Experiment gives unstrained Fe3Ga (Fm-3m) an ordered moment of 1.7 μB (for Fe). We ran TASK on D019 Fe3Ga (P63/mmc) (-1% uniaxial strain along [0001]) and found that its density of electronic states g(E) within roughly 0.2 eV on either side of the Fermi level is 0.604 states/eV per atom, its spin polarization around the Fermi energy is -43.43 % and its maximum spin magnetic moment on a single atom is 2.604 Bohr magnetons.